At the DFT (r2SCAN) level, K2FeSe2 (Ibam) shows an atomic volume of 29 Å^3/atom. At the DFT (r2SCAN) level, LiMn$_{3}$Fe$_{3}$P$_{4}$ (lithium manganese iron phosphide) (P$\bar{6}$m2) shows an atomic volume of 12 Å^3/atom. At the DFT (PBE) level, HgSe (mercury(II) selenide) (Pa$\bar{3}$) shows an atomic volume of 28 Å^3/atom. Experiment gives HgSe (F-43m) a volume of 27.98 Å³/atom (diffraction). At the DFT (r2SCAN) level, PbPt3Se5 (P31m) shows an atomic volume of 22 Å^3/atom. At the r²SCAN+rVV10 level, KBi$_{2}$Cl$_{7}$ (potassium bismuth chloride) (P1) shows an atomic volume of 31 Å^3/atom. According to DFT (r2SCAN), ThNi$_{2}$H$_{2}$ (thorium nickel hydride) (P6/mmm) has an atomic volume of 11 Å^3/atom. Measurements on it find a volume of 10.25 Å³/atom (diffraction). At the r²SCAN+U+rVV10 level, Mn$_{4}$NI$_{5}$ (I$\bar{4}$) shows an atomic volume of 32 Å^3/atom. At the r²SCANh level, La$_{2}$TiO$_{2}$N$_{2}$ (I4/mmm) shows an atomic volume of 14 Å^3/atom. According to DFT (r2SCAN), NiSiO$_{3}$ (nickel metasilicate) (R$\bar{3}$) has an atomic volume of 9 Å^3/atom. At the DFT (r2SCAN) level, Li2GeO3 (C2) shows an atomic volume of 10 Å^3/atom. In the lab, Li2GeO3 (Cmc21) shows a volume of 10.66 Å³/atom (diffraction). At the r²SCAN+rVV10 level, ThNI (thorium nitride iodide) (R$\bar{3}$m) shows an atomic volume of 26 Å^3/atom. At the DFT (PBEsol) level, Rb$_{4}$Pb$_{3}$P$_{4}$S$_{15}$ (P1) shows an atomic volume of 27 Å^3/atom. At the DFT (PBE) level, La2MnScO6 (P21/c) shows an atomic volume of 13 Å^3/atom. According to PBE0, Cs2AgScF6 (Fm-3m) has an atomic volume of 19 Å^3/atom. According to DFT (PBE), Ce$_{2}$Ir$_{6}$Ge (cerium iridium germanide) (R$\bar{3}$m) has an atomic volume of 18 Å^3/atom. At the DFT (r2SCAN) level, ordered Sr$_{0.5}$Ca$_{0.5}$SiN$_{2}$ (P222$_{1}$) shows an atomic volume of 13 Å^3/atom. At the DFT (r2SCAN) level, Ni$_{3}$In$_{2}$Se$_{2}$ shandite shows an atomic volume of 17 Å^3/atom. At the HSEsol level, LaOBr (lanthanum oxide bromide) (P4/nmm) shows an atomic volume of 21 Å^3/atom. Measurements on it find a volume of 21.31 Å³/atom (diffraction). At the hybrid DFT (HSE06) level, SrLaO2F (P3m1) shows an atomic volume of 17 Å^3/atom. According to r²SCAN+rVV10, Ba$_{3}$P$_{14}$ (barium phosphide) (C2) has an atomic volume of 26 Å^3/atom. In the lab, Ba3P14 (P21/c) shows a volume of 24.94 Å³/atom (diffraction). At the r²SCAN+rVV10 level, TlV$_{2}$Cl$_{5}$ (thallium vanadium chloride) (P2$_{1}$/m) shows an atomic volume of 23 Å^3/atom. At the DFT (r2SCAN) level, EuSiO3 (P212121) shows an atomic volume of 14 Å^3/atom. According to r²SCAN+rVV10, IrO(OH) (R3m) has an atomic volume of 9 Å^3/atom. At the DFT (r2SCAN) level, NiCo$_{2}$O$_{2}$(BO$_{3}$) (P2/m) shows an atomic volume of 9 Å^3/atom.